Calculated properties

- aluminum selenide (AlSe₂) (Pa3̄): PBEsol+D3(BJ) electronic DOS in a window of about ±0.4 eV centered on the Fermi energy 0.605 states/eV per atom
- RhSn2 (Cmce), +2% biaxial strain in the (010) plane: SCAN electronic DOS in a window of about ±0.4 eV centered on the Fermi energy 0.348 states/eV per atom
- SnAu2H8 (P-1), +1.6% uniaxial strain along [100]: HSE06+D3(BJ) (remark: doubtful: the average over energy may be far from the value at the Fermi level itself, and can even change the other way) electronic DOS in a window of about ±0.4 eV centered on the Fermi energy 0.016 states/eV per atom
- Hf₂Ta₂S₅Se₃ (P3m1): r2SCAN electronic DOS in a window of about ±0.4 eV centered on the Fermi energy 0.333 states/eV per atom
- uranium palladium germanide (UPd₂Ge₂) (I4/mmm): BEEF-vdW electronic DOS in a window of about ±0.4 eV centered on the Fermi energy 1.371 states/eV per atom, largest on-site spin moment 2.487 Bohr magnetons; vs measured: ordered moment = 1.97 μB (powder, for U, 4.2 K, neutron diffraction)
- TaNbS4 (P-3m1): HSE12s electronic DOS in a window of about ±0.4 eV centered on the Fermi energy 0.589 states/eV per atom
- Pd₁₀Au₂SeS (I4/mmm): HSE06 electronic DOS in a window of about ±0.4 eV centered on the Fermi energy 0.403 states/eV per atom
- LaCoAl4 (Cmcm): PBEsol electronic DOS in a window of about ±0.4 eV centered on the Fermi energy 0.451 states/eV per atom